First-principles data

Crystal & Symmetry & Method & Mean atomic volume [A^3/atom] & observed \\
\hline
Al6 In2 N12 Sc1 Y3 & P31m, No. 157 & PBE & 14 & - \\
Al2 As3 Ga1 & Imm2, No. 44 & MACE-MPA-0+D3(BJ) (machine-learned potential) & 23 & - \\
In1 N3 Sc2 & C2/m, No. 12 & MACE-MPA-0 (machine-learned potential) & 12 & - \\
Al5 Cu2 Rh5 Ti2 & P4mm, No. 99 & SevenNet-0 (machine-learned potential) & 14 & - \\
beta-BaZn$_2$As$_2$ & I4/mmm, No. 139 & AM05 & 22 & BaZn2As2 (Pnma): volume 23.19 Å³/atom (diffraction) \\
rock-salt HfC & Fm-3m & PBE & 13 & - \\
Ge1 Pb3 Sn2 & Imm2, No. 44 & MACE-MPA-0 (machine-learned potential) & 37 & - \\
Al1 Ti1 W1 & Fmm2, No. 42 & PBEsol & 16 & - \\
Ga2 Li1 Ru1 & Fm-3m, No. 225 & PBE & 14 & volume 14.03 Å³/atom (diffraction) \\
In3GaAlP4As & Cm & PBEsol & 24 & - \\
In2 S1 Se1 & R3m, No. 160 & PBE+D3(BJ) & 28 & - \\
Co6 Ni1 Pt1 Si8 & R3, No. 146 & PBE & 11 & - \\
Mo1 O9 Re2 & P-3m1, No. 164 & PBEsol & 13 & - \\
Ge1 O8 Sn2 Zr1 & I-4, No. 82 & LDA & 11 & - \\
Ga2AlAs2Sb & Imm2 & PET-OMAD-S (machine-learned potential) & 25 & - \\
Mo2 Ta2 W1 & Cm, No. 8 & PBE & 17 & - \\
F2 Li1 Rb1 & C2/c, No. 15 & PBEsol & 16 & volume 15.92 Å³/atom (diffraction) \\
HfZrI8 & P2 & PBE+D3(BJ) & 40 & - \\
Ca5 Nb2 O8 Sr1 & I4/mmm, No. 139 & SevenNet-l3i5 (machine-learned potential) & 14 & - \\
C10 Si8 Sn1 Ti1 & R3m, No. 160 & r2SCAN+rVV10+SOC & 11 & - \\
YGaO3 & R3c & r²SCAN & 11 & - \\
Hg1 I4 Li2 & P-42m, No. 111 & PET-OMat-S (machine-learned potential) & 39 & - \\
B20 manganese silicide & - & MACE-MPA-0 (machine-learned potential) & 12 & volume 11.82 Å³/atom (diffraction) \\
Bi1 Mg1 N4 Sb1 Zn1 & I-4m2, No. 119 & PBE+D3(BJ) & 12 & - \\